C3H3O3F4 (C2/c): calculated and measured properties

Volume: calculated: DFT (LDA) 9.457 Å³/atom; PET-OMat-S+D3(BJ) (machine-learned potential) 10.66 Å³/atom; rVV10 10.22 Å³/atom; r²SCAN+rVV10 10.05 Å³/atom | experiment: 11.06 Å³/atom (293 K, diffraction)